CoNi12Ag3 [No. 123] by DFT-HSE06 (remark: doubtful: the cell isn't fully relaxed) -> atomic volume 12.6 Å^3/atom
TaCo [No. 129] by SCAN+rVV10 -> atomic volume 13.8 Å^3/atom
wolframite-type nickel(II) molybdate [No. 13], -3% biaxial strain in the (001) plane by SevenNet-l3i5 (machine-learned potential) -> atomic volume 10.7 Å^3/atom
CsCaSbCl6 [P312] by PET-OMat-S (machine-learned potential) -> atomic volume 37.9 Å^3/atom
C14 TiCr2 [No. 194] by r2SCAN+rVV10 -> atomic volume 13.2 Å^3/atom [measured: volume 14.05 Å³/atom (diffraction)]
NaScS2 [No. 166], +3% uniaxial strain along [11-20] by SevenNet-0+D3(BJ) (machine-learned potential) -> atomic volume 19.6 Å^3/atom
W2RuNi2Si4 [No. 156] by DFT-PBEsol -> atomic volume 14.6 Å^3/atom
Ca3SiO5 [I4/mcm] by DFT-r2SCAN -> atomic volume 12.2 Å^3/atom [measured: Ca3SiO5 (Cm): volume 13.36 Å³/atom (diffraction)]
CsFeI3 [No. 194], no spin by DFT-PBEsol -> atomic volume 34.2 Å^3/atom
Mn2CoInN [No. 123] by PET-OMat-S (machine-learned potential) -> atomic volume 11.7 Å^3/atom
InAl3N2As2 [No. 8], at 1.5 GPa by MACE-MPA-0 (machine-learned potential) (remark: doubtful: it relaxed to a cell whose proportions differ from the given one's by over 8%) -> atomic volume 16.9 Å^3/atom
Ta2CrRu [No. 123] by PET-OMat-S (machine-learned potential) -> atomic volume 15.3 Å^3/atom
Li2ThBi2 [No. 164] by r2SCAN+rVV10 -> atomic volume 28.4 Å^3/atom
Sn5SSe3Te [No. 107] by DFT-r2SCAN -> atomic volume 28.3 Å^3/atom
B2 MnPd, +1.2% biaxial strain in the (001) plane by DFT-r2SCAN (remark: not the ground state) -> atomic volume 14.9 Å^3/atom [measured: unstrained MnPd (Pm-3m): volume 15.63 Å³/atom (diffraction)]
Mn13Fe3 [No. 38], -2.4% biaxial strain in the (100) plane by MEAM (force field) -> atomic volume 12.2 Å^3/atom